- Sc4Al3N7 [No. 166], (0001) biaxial strain, ε = -4.5%: PBEsol theoretical band gap 0.15 eV
- Ta2Nb3C2N3 [No. 38]: WC mean density of states in a window of roughly ±0.2 eV centred on EF 0.494 states/eV per atom
- LiMnOS [R3m], at 8 GPa: r2SCAN mean density of states in a window of roughly ±0.2 eV centred on EF 0.381 states/eV per atom, average vF 3.738 10⁵ m/s, spin polarisation near the Fermi level 10.01 %, largest local spin magnetic moment μ_spin 3.214 μB
- TiW [Cmmm], +2% biaxial strain in the (010) plane: PBE first-shell W bond distance (max.) 2.802 angstrom, out-of-plane strain ε⊥ for the (010) orientation -2.016 %
- InGa3Se3S [No. 156], (0001) biaxial strain, ε = -1.2%: PBE+D3(BJ) CBM effective mass 0.13 m_0
- GeSi3 [No. 156], (0001) biaxial strain, ε = -1.5%: PBE (remark: without LO-TO splitting) highest Γ-point phonon frequency 497 cm⁻¹ [expt.: Si0.75Ge0.25 (diamond-type random alloy, Fd-3m): highest zone-centre phonon 502 cm⁻¹ (film, 300 K, Raman scattering)]
- ZrS3 [No. 11], (001) biaxial strain, ε = +1%: MACE-MPA-0+D3(BJ) (machine-learned potential) (remark: without LO-TO splitting) highest Γ-point phonon frequency 491 cm⁻¹ [expt.: unstrained ZrS3 (P21/m): highest zone-centre phonon 530 cm⁻¹ (Raman)]
- Sr2ZnWO6 [P21/c], -0.75% biaxial strain in the (001) plane: PBE elastic strain energy 0.844 meV per atom, average in-plane normal stress (+ tensile, − compressive) -1.282 GPa
- NiCuZn2 [No. 47]: PBE formation energy -0.16 eV/atom
- CoRu3Si8 [No. 166]: BLYP mean density of states in a window of roughly ±0.4 eV centred on EF 0.424 states/eV per atom
- MnCl2 [No. 12]: rVV10 bulk modulus K 26 GPa [expt.: MnCl2 (R-3m): bulk modulus 17.8 GPa]
- MnFePtNi9 [No. 99], [110]–[001] shear strain: +2.4%: PBE mean density of states in a window of roughly ±0.4 eV centred on EF 1.133 states/eV per atom, spin polarisation near the Fermi level -41.34 %, largest local spin magnetic moment μ_spin 3.371 μB, elastic strain energy 2.593 meV per atom, shear component of the stress tensor 2.990 GPa